Computed values

SG4 run on Ni2CoMo2Si4 (10-10) (space group P-3m1, trigonal), t_film = 13.0 Å finished: calculated band-gap energy = 0.00 eV
PBEsol run on BiLaTe (space group Pnma, orthorhombic), zirconium-on-lanthanum substitution (Zr_La), on 1 of 8 sublattice sites finished: calculated HOMO-LUMO gap = 0.000 eV
r2SCAN run on GaTa3C (space group Cmcm, orthorhombic), hafnium-on-tantalum substitution (Hf_Ta) (15-fold site), on 1 of 18 sublattice sites finished: substitutional energy = -0.37 eV
r²SCAN50 run on Zn3V2O8 (space group Cmce), Pt substituting for V, 1 in 4 finished: calculated maximum gap around the Fermi energy = 5.904 eV, calculated HOMO-LUMO gap = 5.904 eV, M_tot per cell = 1 Bohr magnetons, maximum spin magnetic moment on a single atom = 0.440 Bohr magnetons; vs expt.: undoped Zn3V2O8 (Cmce): band gap 2.96 eV (powder, UV-vis absorption edge with integrating sphere)
WC run on LaYAgZn (space group P4mm), (110) surface, 5.1 Å film finished: E_vac − E_F = 2.29 eV
HSE06 run on fergusonite gadolinium tantalate (space group C2/c, monoclinic), titanium-on-tantalum substitution (Ti_Ta), on 1 of 4 sublattice sites finished: calculated maximum gap around the Fermi energy = 4.286 eV, calculated HOMO-LUMO gap = 0.380 eV, M_tot per cell = 27 Bohr magnetons, maximum spin magnetic moment on a single atom = 6.935 Bohr magnetons
r²SCAN+rVV10 run on SnFBr (space group P21/m), sheet, 3 layers finished: electron affinity (EA) = 2.23 eV
HSE06 run on ordered MgGe0.5Si0.5O3 (space group P21/c, monoclinic) finished: calculated band-gap energy = 6.27 eV
r2SCAN run on MgIn2GeN4 (space group I-42m), Sb substituting for Mg, 1 in 4 finished: a-axis lattice constant = 4.917 Å, unit cell dimension c = 9.285 Å, mean dopant-site bond length (CN = 4) = 2.295 Å, ΔV_atom/V_atom = 3.166 %
MS-B86bl run on AgRhF6 (space group R-3, rhombohedral), gold-on-silver substitution (Au_Ag), on 1 of 4 sublattice sites (remark: doubtful: it includes the strain energy of another functional's geometry) finished: substitutional energy = 1.94 eV
r²SCAN+rVV10 run on Al4Ga2N3P3 (space group Cm, monoclinic), silicon-on-gallium substitution (Si_Ga) (4-fold site), on 1 of 4 sublattice sites finished: substitutional energy = 0.74 eV
r2SCAN run on Zr4CO (space group Pnc2, orthorhombic), neutral zirconium vacancy (V_Zr) (next to 1 C and 2 O), 24-atom supercell, referenced to the pure elements finished: formation enthalpy = 3.13 eV
LDA run on AgRbBr3 (space group I4/m, tetragonal) finished: average DOS within approximately ±0.4 eV of the Fermi level = 0.259 states/eV per atom
r2SCAN run on HoOH (space group F-43m, cubic) finished: total magnetic moment per atom = 1.33 Bohr magnetons per atom
vdW-DF3-opt2 run on Ni7Mo (space group P-6m2, hexagonal), neutral nickel vacancy (V_Ni) (site 1 of 3), supercell size: 24 atoms finished: average DOS within approximately ±0.4 eV of the Fermi level = 1.375 states/eV per atom
PBEsol run on CuZrSiP (100) (space group P4/nmm, tetragonal), t_film = 3.6 Å finished: surface energy = 1.82 J/m²
r2SCAN run on orthorhombic CsO4I (space group Pnma), (001) surface, 21.6 Å film finished: ionization potential = 7.64 eV
r2SCAN run on ZnIr2Cr (space group P4/mmm, tetragonal) finished: calculated band-gap energy = 0.00 eV
HSE06 run on CoTa5 (space group Cmmm, orthorhombic) finished: average DOS within approximately ±0.2 eV of the Fermi level = 0.706 states/eV per atom
MS-PBEl run on Ba2SiO2S2 (010) (space group P21/m, monoclinic), t_film = 9.1 Å finished: ionization potential = 5.45 eV
r²SCAN+rVV10 run on MgY2CoO6 (space group R-3) (remark: doubtful: it includes the strain energy of another functional's geometry) finished: ΔE_f = -2.91 eV/atom
PBEsol+SOC run on A15 SnV3 finished: average DOS within approximately ±0.4 eV of the Fermi level = 1.395 states/eV per atom
r2SCAN run on CaNiAsN (space group P4/nmm), (100) surface, 7.3 Å film finished: surface energy = 1.20 J/m²
r²SCAN+rVV10 run on Tl5Nb2S4Cl9 (space group Immm, orthorhombic), tin-on-thallium substitution (Sn_Tl) (6-fold site), on 1 of 10 sublattice sites finished: substitutional energy = 1.62 eV
PBEsol run on Cu6AlSn (space group P-6m2) (remark: doubtful) finished: ΔE_mix vs. P63/mmc Cu3Sn and P63/mmc Cu3Al = 19.24 meV per atom
r2SCAN run on Rh2VTi (space group P4/mmm, tetragonal) finished: a-axis lattice constant = 2.826 Å, unit cell dimension c = 3.535 Å, calculated density = 8.960 g cm⁻³, mean NN distance = 2.668 Å, mean interatomic distance between titanium and its 12 nearest neighbouring atoms = 2.720 Å, mean interatomic distance between vanadium and its 12 nearest neighbouring atoms = 2.720 Å
HSE03 run on Sn4CuCo2 (10-11) (space group R-3m, rhombohedral), t_film = 10.5 Å finished: E_vac − E_F = 4.38 eV
MACE-MPA-0 (machine-learned potential) run on InZnCa (space group P-62m, hexagonal) finished: bulk modulus B_0 = 36 GPa
PBEsol+D3 run on Ga4In2PAs5 (space group P3m1, trigonal), germanium-on-indium substitution (Ge_In) (next to 1 As and 3 P), on 1 of 8 sublattice sites finished: calculated HOMO-LUMO gap = 0.000 eV
r2SCAN run on GaCoU (space group P-62m, hexagonal), mercury-on-gallium substitution (Hg_Ga), doped with 11.1% mercury (remark: doubtful) finished: average DOS within approximately ±0.4 eV of the Fermi level = 0.960 states/eV per atom, spin polarization near the Fermi level = 37.87 %, M_tot per cell = 15.04 Bohr magnetons, maximum spin magnetic moment on a single atom = 1.905 Bohr magnetons
r²SCAN+rVV10 run on ZnBeTe2 (space group Pmc21, orthorhombic), neutral krypton interstitial (Kr_i), 32-atom supercell, referenced to the pure elements finished: formation enthalpy = 3.99 eV
PBEsol run on WZr2Hf2C5 (space group R3m, rhombohedral), niobium-on-hafnium substitution (Nb_Hf) (site 2 of 2), on 1 of 6 sublattice sites (remark: doubtful: the cells may differ in a second way, such as a distortion that only some of them made, so their differences needn't come from the stated change) finished: substitutional energy = 0.51 eV